DFT (r2SCAN) gives marcasite-type FeSe2 in Pnnm an atomic volume of 16.4 Å³/atom. In the lab, it shows a volume of 16.61 Å³/atom (diffraction). PET-OMat (a learned potential that was trained on PBE), at its own relaxed structure and not DFT's gives rhombohedral nickel subsulphide an atomic volume of 13.3 Å³/atom. Experiment gives Ni3S2 (R32) a volume of 13.60 Å³/atom (diffraction). B3LYP predicts that D022 VNi3 in I4/mmm has an atomic volume of 11.2 Å³/atom. Measurements on it find a volume of 11.14 Å³/atom (diffraction). rVV10 predicts that Cd3As2 in I41/acd has an atomic volume of 27.3 Å³/atom. When Cd3As2 (I41/acd) is measured, the volume is 25.36 Å³/atom (100 K, diffraction). optB86b-vdW gives InCl3 in C2/m an atomic volume of 26.6 Å³/atom. hybrid DFT (HSE06) predicts that rocksalt strontium monotelluride has an atomic volume of 37.5 Å³/atom. AM05 gives Cs2CuNbSe4 in Fddd an atomic volume of 34.4 Å³/atom. Experimentally, it has a volume of 33.39 Å³/atom (293 K, diffraction). r2SCAN0 predicts that ottemannite ditin trisulfide has an atomic volume of 24.9 Å³/atom. Experimentally, it has a volume of 23.34 Å³/atom (diffraction). optB86b-vdW predicts that B20 osmium monosilicide has an atomic volume of 13.6 Å³/atom. Experimentally, OsSi (P213) has a volume of 13.22 Å³/atom (diffraction). HSEsol predicts that cubic Laves phase PrPt2 has an atomic volume of 19.1 Å³/atom. When it is measured, the volume is 19.09 Å³/atom (diffraction). HSEsol predicts that trigonal dilithium hexafluorozirconate has an atomic volume of 10.8 Å³/atom. Experiment gives it a volume of 11.09 Å³/atom (diffraction). r2SCAN0 gives cubic Ni3Si (trinickel silicide) in Pm-3m an atomic volume of 10.1 Å³/atom. r2SCAN+D4 gives Ti2AlN MAX phase an atomic volume of 13.0 Å³/atom. r2SCANh gives L12 Fe3Pt an atomic volume of 13.3 Å³/atom. In the lab, it shows a volume of 12.97 Å³/atom (diffraction). r2SCAN+rVV10 gives orthorhombic LuNiC2 in Amm2 an atomic volume of 11.3 Å³/atom. r2SCAN0 predicts that Heusler Cu2MnIn has an atomic volume of 15.3 Å³/atom. Experimentally, it has a volume of 15.02 Å³/atom (diffraction). r2SCAN+D3 gives triclinic disilver dimolybdate an atomic volume of 13.0 Å³/atom. In the lab, Ag2Mo2O7 (P-1) shows a volume of 13.36 Å³/atom (diffraction). revPBE predicts that tetragonal triuranium silicide has an atomic volume of 19.5 Å³/atom. Experimentally, U3Si (I4/mcm) has a volume of 19.77 Å³/atom (diffraction). DFT (r2SCAN) gives monoclinic MnPS3 (manganese thiophosphate) in C2/m an atomic volume of 21.5 Å³/atom. optB86b-vdW gives cubic BSb (boron antimonide) in F-43m an atomic volume of 18.2 Å³/atom. r2SCAN+D4 predicts that Heusler Ni2NbGa has an atomic volume of 13.0 Å³/atom. BLYP gives tetragonal Sc2Co in I4/mcm an atomic volume of 19.1 Å³/atom. Measurements on Sc2Co (I4/mcm) find a volume of 19.04 Å³/atom (diffraction). vdW-DF3-opt2 predicts that Sm2Ti2O5S2 in I4/mmm has an atomic volume of 15.2 Å³/atom. Experimentally, Sm2Ti2O5S2 (I4/mmm) has a volume of 15.22 Å³/atom (diffraction). r2SCAN+D3 gives orthorhombic copper metagermanate an atomic volume of 11.8 Å³/atom. In experiments on CuGeO3 (Pmma), the volume is 11.98 Å³/atom (diffraction). DFT (r2SCAN) predicts that monoclinic KAsSe2 in Cc has an atomic volume of 32.0 Å³/atom. When KAsSe2 (P1) is measured, the volume is 30.79 Å³/atom (diffraction). optB88-vdW predicts that WAl4 in Cm has an atomic volume of 16.2 Å³/atom. HSEsol predicts that hexagonal YAuGe in P6_3mc has an atomic volume of 20.2 Å³/atom. Measurements on it find a volume of 20.52 Å³/atom (diffraction). vdW-DF3-opt2 predicts that orthorhombic Rb2CuCl4 (rubidium tetrachlorocuprate(II)) in Cmce has an atomic volume of 27.3 Å³/atom. As measured, it has a volume of 28.70 Å³/atom (diffraction). OFR2 gives Nb2SnC MAX phase in P63/mmc an atomic volume of 15.8 Å³/atom. vdW-DF3-opt2 predicts that Nb2CAs MAX phase has an atomic volume of 14.3 Å³/atom. DFT (LDA) gives hexagonal Nd3Ga3Ge2O10S3 in P-62c an atomic volume of 14.7 Å³/atom. r2SCAN+D4 gives α-CsCl in Pm-3m an atomic volume of 35.0 Å³/atom. Experimentally, it has a volume of 34.84 Å³/atom (diffraction).